Compound  Case  Method  Remark  top zone-centre optical mode [cm^-1]  experiment
zinc blende aluminum nitride  -1% isotropic strain within the (111) plane  DFT-PBE  without LO-TO splitting  655  AlN (F-43m): highest zone-centre phonon 646 cm⁻¹ (film, infrared spectroscopic ellipsometry)